DFT results

Zr₃Cu₄Si₂ (101̄0) in P6̄2m
functional: r2SCAN
surface energy: 2.16 J/m²

L12 Cu3Au in Pm-3m
functional: r2SCAN
root-mean-square Fermi velocity: 10.31 10⁵ m/s
plasma frequency along a: 7.58 eV
plasma frequency along b: 7.58 eV
plasma frequency along c: 7.58 eV

Ba₃Lu₄O₉ in R3
functional: HSE06
calculated band gap: 5.03 eV
experiment: band gap = 5.64 eV (powder, diffuse reflectance)

W₃B₂ (111) in Cmmm
functional: r2SCAN
work function: 4.89 eV

iridarsenite (IrAs₂) in P2₁/c
functional: HSE06
lattice thermal conductivity along a at 300 K by the Boltzmann equation in HSE06: 35.53 W/(m K)
lattice thermal conductivity along b at 300 K by the Boltzmann equation in HSE06: 38.86 W/(m K)
lattice thermal conductivity along c at 300 K by the Boltzmann equation in HSE06: 39.74 W/(m K)
free path beyond which half of the heat is carried at 300 K by the Boltzmann equation in HSE06: 167.9 nm
mean lattice thermal conductivity with one isotope of each element at 300 K by the Boltzmann equation in HSE06: 37.98 W/(m K)
share of the heat-carrying phonons' scattering that is by four-phonon collisions at 300 K by the Boltzmann equation in HSE06: 2.0 %

BiCu₃Mg₂O₆ in R3̄c
functional: r2SCAN
shear modulus: 44 GPa
Young's modulus: 117 GPa

ZrNb₂N₂ in R3̄m
functional: r2SCAN
bulk modulus: 255 GPa

MnFe₄Ga in P1̄
functional: r2SCAN+DMFT at 600 K with a fixed double counting, paramagnetic, with an assumed rate for phonons
resistivity at 600 K by DMFT: 134 μΩ cm
Seebeck coefficient at 600 K by DMFT: -6.1 μV/K